Computed values

Compound; Space group; Case; lab value; Theory; Remark; Highest zone-center phonon [cm-1]
CaGa3La2; P4/mmm; +1.2% uniaxial strain along [001]; -; r²SCAN; without LO-TO splitting; 179
Al4AsP3; P3m1; -; -; DFT-LDA; without LO-TO splitting; 457
AgZrPd2; P4/mmm; -; -; SevenNet-l3i5 (machine-learned potential); without LO-TO splitting; 155
BaBeSnO4; Cm; -; -; GGA-PBEsol; without LO-TO splitting; 797
BrCl; Cmcm; +1% biaxial strain in the (100) plane; -; HSE06+D3; without LO-TO splitting; 298
Ga3LaNi; I-4m2; -; -; r²SCAN; without LO-TO splitting; 232
Cu3In3Se8Si; P-4; -; -; r²SCAN; without LO-TO splitting; 413
La2Rh4NiPdB2; I4/mmm; +3% uniaxial strain along [001]; -; MACE-MPA-0 (machine-learned potential); without LO-TO splitting; 524
CoIrNiTa; I-4m2; -; -; MACE-MPA-0 (machine-learned potential); without LO-TO splitting; 190
Ni2Si; Fm-3m; -; -; r²SCAN; without LO-TO splitting; 406
L21 AlRu2Ti; -; -; -; HSE; without LO-TO splitting; 332
Al7N3Sb4; R3; -; -; HSE; without LO-TO splitting; 587
CsLiO4S; F-43m; -; -; SevenNet-0 (machine-learned potential); without LO-TO splitting; 1051
LaO8V2Y; I-4; -3% biaxial strain in the (100) plane, other dimensions held; -; r²SCAN; without LO-TO splitting; 881
Ge3Mg4Sr; P4/mmm; -; -; r²SCAN; without LO-TO splitting; 305
Co4NbNi; F-43m; -; -; GGA-PBEsol; without LO-TO splitting; 421
CsRb2MnO4; I-4; on the lattice of CsRb2ReO4; -; HSE; without LO-TO splitting; 824
AuCuRhY; Pmmm; -; -; GGA-PBEsol; without LO-TO splitting; 204
BaSe3; P-42_1m; at 0.5 GPa; -; GGA-PBEsol; without LO-TO splitting; 242
LiNbO3-type O3TiZn; -; -1.5% uniaxial strain along [0001]; -; r²SCAN; without LO-TO splitting; 786
ordered CdSe0.625Te0.375; P3m1; -; -; r²SCAN; without LO-TO splitting; 195
tetragonal AgGaS2; -; -; highest zone-centre phonon = 368 cm⁻¹ (a transverse E mode); HSE; without LO-TO splitting; 361
LaNiSi2; R-3m; -; -; HISS; without LO-TO splitting; 344
WSe3; Im-3; -; -; GAM; without LO-TO splitting; 244